Calculated properties

We ran DFT (LDA) on CoPt2 in #189 and found that its computed band gap is 0.00 eV.
When a (11-20) slab of ordered In0.5Ga0.5P0.75As0.25 in #156 (10.1 Å film) is calculated with hybrid DFT (HSE06), the computed band gap is 1.94 eV.
We ran DFT-PBEsol on TiVMoCo in P4mm and found that its computed band gap is 0.00 eV.
When a (001) slab of Y4RhNi in #15 (10.1 Å film) is calculated with hybrid DFT (HSE06), the computed band gap is 0.00 eV.
When a (100) slab of ordered Sr3In0.5Al0.5 in #139 (14.3 Å film) is calculated with hybrid DFT (HSE06), the computed band gap is 0.00 eV.
We ran hybrid DFT (HSE06) on a (100) slab of Pd2ZnIn2 in #127 (3.4 Å film) and found that its computed band gap is 0.00 eV.
We ran optB86b-vdW on Mn3Fe in P63/mmc and found that its computed band gap is 0.00 eV.
We ran DFT (r2SCAN) on Ni2AlSiGe2 in #1 and found that its computed band gap is 0.00 eV.
When a (11-20) slab of PdNiAuIn2 in #156 (4.4 Å film) is calculated with HISS, the computed band gap is 0.00 eV.
When a thin (10-10)-oriented layer of FeB2 (about 10 Å thick, with Ru for the outermost Fe) is calculated with DFT (LDA), the computed band gap is 0.00 eV.
We ran DFT-PBEsol on a (100) film of LaPdAuGe2 (about 9 Å thick (on the ordered crystal's own axes), with Cd for the outermost Au) and found that its computed band gap is 0.00 eV.
When ordered MoSe1.5Te0.5 in #10 is calculated with HSE12s, the computed band gap is 1.13 eV. As measured, MoSe1.5Te0.5 (alloy, P63/mmc) has an optical gap of 1.42 eV (1 layer, photoluminescence peak).
When Ti2WAl in P4/mmm is calculated with DFT-PBEsol, the computed band gap is 0.00 eV.
We ran hybrid DFT (HSE06) on Ba2BiI in #166 and found that its computed band gap is 1.46 eV.
When La2Mn4RhB4 in #69 is calculated with PBEsol+DMFT, the computed band gap is 0.00 eV.
When a (110) slab of Fr2NaAlCl6 in #225 (10.9 Å film) is calculated with hybrid DFT (HSE06), the computed band gap is 4.98 eV.
When the (001) surface of Tl2TiCl2Br4 in C2/m (11.7 Å film) is calculated with DFT-PBEsol, the computed band gap is 1.56 eV.
We ran WC on CrBO4 in I-4 (remark: doubtful: the gap is so narrow that the bands may be crossed or inverted) and found that its computed band gap is 0.08 eV.
We ran hybrid DFT (HSE06) on a (111) slab of Ca2Rh in #225 (7.9 Å film) and found that its computed band gap is 0.00 eV.
We ran OFR2 on a (11-20) slab of ScZrP2 in #166 (9.2 Å film) and found that its computed band gap is 0.00 eV.
When Mo2VReS8 in #44 is calculated with HSE06+D3(BJ), the computed band gap is 1.03 eV.
When a (001) film of LaIr4Ge6 (about 9 Å thick (on the ordered crystal's own axes), with Pb for the outermost Ge) is calculated with hybrid DFT (HSE06), the computed band gap is 0.00 eV.
We ran WC on a (001) slab of HfWS4 in #4 (11.7 Å film) and found that its computed band gap is 0.00 eV.
We ran vdW-DF-cx on a (100) slab of Ir4Ni in #87 (11.9 Å film) and found that its computed band gap is 0.00 eV.
When a (001) slab of Zr2Sn in #62 (4.6 Å film) is calculated with hybrid DFT (HSE06), the computed band gap is 0.00 eV.
When a 2D slab of ordered GeS0.5Te0.5 in #26 (1 layer) is calculated with hybrid DFT (HSE06), the computed band gap is 1.40 eV.
When a (001) slab of scheelite-type ScVO4 in #88 (5.3 Å film) is calculated with hybrid DFT (HSE06), the computed band gap is 4.71 eV. Measurements on bulk ScVO4 (I41/amd) find an optical gap of 3.49 eV (77 K, lowest band of the luminescence excitation spectrum).
When the (10-10) surface of CoPdSb2 in P-3m1 (10.3 Å film) is calculated with hybrid DFT (HSE06), the computed band gap is 0.00 eV.
We ran HISS on a (110) slab of Co3Al in #225 (4.0 Å film) and found that its computed band gap is 0.00 eV.
We ran rev-vdW-DF2+U on SrAuZn2Ge in Fmm2 and found that its computed band gap is 0.00 eV.
When CuBi3O6 in P2/m is calculated with hybrid DFT (HSE06), the computed band gap is 1.44 eV.
We ran hybrid DFT (HSE06) on a thin (100)-oriented layer of Mg2ScSn3 (about 9 Å thick ({110} on the underlying tetragonal axes), with Zn for the outermost Mg) and found that its computed band gap is 0.00 eV.